Task: estimate the DFT-LDA result for the (001) face of Ta$_{2}$TiC$_{3}$ (space group I4/mmm, no. 139) (13.2 Å film).
Answer: work function 3.93 eV

Task: estimate the DFT (PBEsol) result for the (110) face of rock salt TaC (space group Fm-3m, no. 225) (7.9 Å film).
Answer: work function 4.11 eV
Experiment gives TaC (Fm-3m) a work function of 3.93 eV (298 K).

Task: estimate the DFT (PBEsol) result for the (001) face of TaW$_{2}$ (space group Fmmm, no. 69) (20.3 Å film).
Answer: work function 4.91 eV

Task: estimate the PW91 result for the (111) face of Au (11.8 Å film).
Answer: work function 5.23 eV
Experiment gives it a work function of 5.31 eV ((111) face).

Q: What does DFT (PBEsol) give for the (101) face of alpha-WSi$_{2}$ (9.0 Å film)?
A: The work function is 5.08 eV.
In experiments on WSi2 (I4/mmm), the work function is 4.7 eV (300 K).

Task: estimate the DFT (PBEsol) result for the (10-10) face of α-Ta$_{2}$C (space group P-3m1, no. 164) (8.0 Å film).
Answer: work function 3.76 eV

Task: estimate the DFT-LDA result for the (010) face of TiIrSi (space group Pnma, no. 62) (3.8 Å film).
Answer: work function 4.61 eV

Task: estimate the DFT (PBEsol) result for the (010) surface of Zr3CN2 (space group Immm) (4.6 Å film).
Answer: work function 2.46 eV

Q: What does r2SCAN+rVV10 give for the (11-20) face of IrNi$_{3}$ (space group R-3m, no. 166) (7.8 Å film) (remark: doubtful)?
A: The work function is 4.42 eV.

Q: What does DFT (PBEsol) give for the (10-10) surface of Ti4Al2CN (space group P-3m1) (13.0 Å film)?
A: The work function is 3.80 eV.

Task: estimate the PBE+D3(BJ) result for the (10-10) face of NiAs-type SnCu (space group P6$_{3}$/mmc, no. 194) (3.5 Å film).
Answer: work function 4.22 eV

Task: estimate the DFT (PBE) result for the (110) face of MoNiSi (space group F-43m, no. 216) (9.9 Å film).
Answer: work function 4.76 eV

Task: estimate the DFT (PBE) result for the (010) face of Sn$_{5}$Sb (space group Cm, no. 8) (12.1 Å film).
Answer: work function 4.13 eV

Q: What does DFT (r2SCAN) give for a sheet of Zr2Ti2Te5Se3?
A: The work function is 5.04 eV.

Task: estimate the DFT (PBE) result for a sheet of CdI2-type FeBr2 (space group P-3m1) (5 layers).
Answer: work function 5.10 eV

Task: estimate the DFT-LDA result for the (100) face of MnP-type PtGe (space group Pnma, no. 62) (5.7 Å film).
Answer: work function 5.23 eV

Task: estimate the DFT (PBEsol) result for the (110) face of Heusler TiFe$_{2}$Sn (space group Fm-3m, no. 225) (6.3 Å film).
Answer: work function 4.51 eV

Task: estimate the DFT (PBEsol) result for the (10-10) face of NiAs-type VP (13.4 Å film).
Answer: work function 4.81 eV

Task: estimate the DFT (PBE) result for the (001) face of GaNbSi$_{2}$ (space group P2$_{1}$, no. 4) (10.0 Å film).
Answer: work function 4.46 eV

Task: estimate the DFT (PBEsol) result for the (101) surface of Cu2TlS2 (space group I4/mmm) (3.6 Å film).
Answer: work function 5.16 eV

Task: estimate the DFT (PBEsol) result for the (10-10) face of Fe$_{2}$Ni (space group P-3m1, no. 164) (3.5 Å film).
Answer: work function 4.21 eV

Task: estimate the DFT (PBEsol) result for the (110) face of CsLaSi$_{4}$ (space group C222$_{1}$, no. 20) (6.7 Å film).
Answer: work function 2.32 eV

Task: estimate the DFT (PBE) result for a sheet of WSSe (space group R3m) (5 layers) (remark: doubtful).
Answer: work function 5.57 eV

Task: estimate the revPBE result for the (111) face of L12 Fe$_{3}$Ni (6.1 Å film).
Answer: work function 4.63 eV

Task: estimate the PBE+D2 result for the (001) face of B27 TiSi (7.5 Å film).
Answer: work function 4.07 eV

Q: What does WC give for the (100) face of MnP-type NiSi (7.7 Å film)?
A: The work function is 4.73 eV.
When NiSi (Pnma) is measured, the work function is 4.82 eV.

Task: estimate the DFT (r2SCAN) result for the (11-20) face of rhombohedral NiS (4.7 Å film).
Answer: work function 5.25 eV

Task: estimate the DFT (PBE) result for the (11-20) face of Ni$_{2}$AsI (space group P-6m2, no. 187) (5.6 Å film).
Answer: work function 4.69 eV

Task: estimate the DFT (r2SCAN) result for the (100) surface of Y2AlSi2 (space group Immm) (8.1 Å film).
Answer: work function 3.65 eV

Q: What does DFT (PBE) give for the (001) face of ZrTiSiGe (space group P2$_{1}$/m, no. 11) (13.6 Å film)?
A: The work function is 2.82 eV.

Task: estimate the DFT-LDA result for the (001) face of CoNiSi$_{4}$ (space group C2/m, no. 12) (19.2 Å film).
Answer: work function 5.27 eV

Task: estimate the DFT (PBEsol) result for the (001) face of TiNbN$_{2}$ (space group I4$_{1}$/amd, no. 141) (8.6 Å film).
Answer: work function 2.95 eV